Q: What does PBEsol give for C14 Fe2Sc (space group #194) (-1% (0001) biaxial strain)?
A: The lattice constant a is 4.791 Å, the lattice constant c is 7.989 Å, the density is 6.553 g/cm³, the mean distance to the nearest neighbour is 2.529 Å, the shortest distance from Sc to its first shell of neighbours is 2.812 Å and the longest distance from Sc to its first shell of neighbours is 2.981 Å.
Experiment gives unstrained Fe2Sc (P63/mmc) a = 4.974, c = 8.135 Å (300 K, powder XRD).